First-principles data

Compound  Space group  System  measured  Functional  Remark  Mean atomic volume [Å3/atom]
Ta3HfC4  Pm-3m, #221  at 2.5 GPa  -  PBE  -  11.4
GeZr2O6  I4/mmm, #139  -  -  PBEsol  -  10.4
ordered W0.5Mo0.5S2  P-3m1, #164  +0.5% biaxial strain in the (0001) plane  -  GFN1-xTB (tight binding)  doubtful: it relaxed to a cell whose proportions differ from the given one's by over 8%  17.4
face-centered cubic gold  -  -  volume 16.88 Å³/atom (293 K, diffraction)  PBE  -  18.0
cubic aluminium arsenide  -  +0.8% biaxial strain in the (110) plane  unstrained AlAs (F-43m): volume 22.67 Å³/atom (diffraction)  r2SCAN  -  23.1
PbFCl  P63/mmc, #194  +1% uniaxial strain along [0001]  unstrained PbFCl (P4/nmm): volume 20.32 Å³/atom (diffraction)  PBE  -  22.1
Al3Hf4  P6/mmm, #191  -  -  PET-OMat-S (machine-learned potential)  -  19.2
VHfO4  Cmmm, #65  +0.75% uniaxial strain along [001]  -  PET-OMat-S (machine-learned potential)  -  11.6
PbSi5Ge4C2  Cm, #8  +1.5% biaxial strain in the (001) plane  -  PBEsol  -  18.9
ordered GaAs0.5Sb0.5  Pmm2, #25  -  -  r2SCAN  -  25.7
MoWGeSi3  P4mm, #99  -  -  PET-MAD-S 1.6 (machine-learned potential)  -  13.7
ordered Ge1.5Si1.5N4  P-6, #174  -0.75% biaxial strain in the (0001) plane  -  PBE  -  11.5